## V2Se5 (#11)
rev-vdW-DF2 results
magnetic moment: 0.2 μB per atom

## Co2NiCu3Sn2 (Pm), +1% uniaxial strain along [001], other dimensions held
PBEsol results
magnetic moment: 0.2 μB per atom

## CuFe2Si (#225)
BEEF-vdW results
magnetic moment: 0.6 μB per atom

## NbNi4 (#166)
BEEF-vdW results
magnetic moment: 0.4 μB per atom

## Ba3RuFe2Se9 (P-3m1)
r²SCAN results
magnetic moment: 0.8 μB per atom

## La6FeBi2 (#189)
AM05 results
magnetic moment: 0.1 μB per atom

## AgCo3CuAl3 (P4mm)
r2SCAN+rVV10 results
magnetic moment: 0.5 μB per atom

## Ca3HfTiMnO9 (#156)
r²SCAN results
magnetic moment: 0.2 μB per atom

## Mn3Co2Ni7 (#47), -1.5% uniaxial strain along [100]
PBEsol results
magnetic moment: 1.1 μB per atom

## Er3Co2Zn (#123)
PBEsol results
magnetic moment: 1.5 μB per atom

## MoCu3Co2 (#187)
mBEEF results
magnetic moment: 0.7 μB per atom

## HfCo4Ge3 (#139)
HSE06 results
remark: doubtful: it relaxed to a cell whose proportions differ from the given one's by over 8%
magnetic moment: 0.5 μB per atom

## Co4PtFe (#25)
optB88-vdW results
magnetic moment: 1.6 μB per atom

## MnFeCo4Ga2 (#160), R3m order with 75% unlike pairs
r2SCAN+rVV10 results
magnetic moment: 1.2 μB per atom

## TiVPtS6 (#8), on the lattice of TiVPtSe6
vdW-DF-cx results
magnetic moment: 0.1 μB per atom

## Sr3NiO4 (#221), on the lattice of Sr3PbO4
TASK results
magnetic moment: 0.2 μB per atom

## FeCo3B2 (#42)
r²SCAN results
magnetic moment: 1.1 μB per atom

## Co4Al3Si (#123)
LDA results
magnetic moment: 0.1 μB per atom

## CsCr5S8 (#12), at 0.5 GPa
OFR2 results
magnetic moment: 1.1 μB per atom

## VNbO4 (P21/m), +2.25% shear strain between [001] and [100]
AM05 results
magnetic moment: 0.3 μB per atom

## Ba2LaRhO6 (C2/m)
BEEF-vdW results
magnetic moment: 0.2 μB per atom

## Heusler TiCo2Al (Fm-3m), +3% uniaxial strain along [001]
LDA results
magnetic moment: 0.0 μB per atom
measured: unstrained TiCo2Al (L2_1, Fm-3m): saturation moment per atom = 0.177 μB

## Cr2Pt2AgAu3 (Fmmm)
LDA results
magnetic moment: 1.0 μB per atom

## Co7RuNi2 (#156)
PBEsol results
magnetic moment: 1.2 μB per atom

## Rh2CoGe (I4/mmm), on the lattice of Rh2CoSn
HSE06 results
magnetic moment: 0.6 μB per atom

## Fe5Co3PtNi (#99)
r²SCAN results
magnetic moment: 2.1 μB per atom

## CdMn2Rh3 (#123)
PBEsol results
magnetic moment: 1.2 μB per atom

## ZrVSe4 (#10)
r2SCAN+rVV10 results
magnetic moment: 0.2 μB per atom

## V3Zn (#221)
LAK results
magnetic moment: 0.5 μB per atom

## Mn4NiAl5 (#123), +2% biaxial strain in the (100) plane
PBEsol results
magnetic moment: 0.9 μB per atom
measured: unstrained Ni0.2Mn0.8Al (alloy, Pm-3m): saturation moment per atom = 0.62 μB (4 K, vibrating sample magnetometry)

## MnTiCl6 (#148)
PBEsol+SOC results
magnetic moment: 0.6 μB per atom

## Co3Pd (#194), spins ferromagnetic
r²SCAN results
magnetic moment: 1.5 μB per atom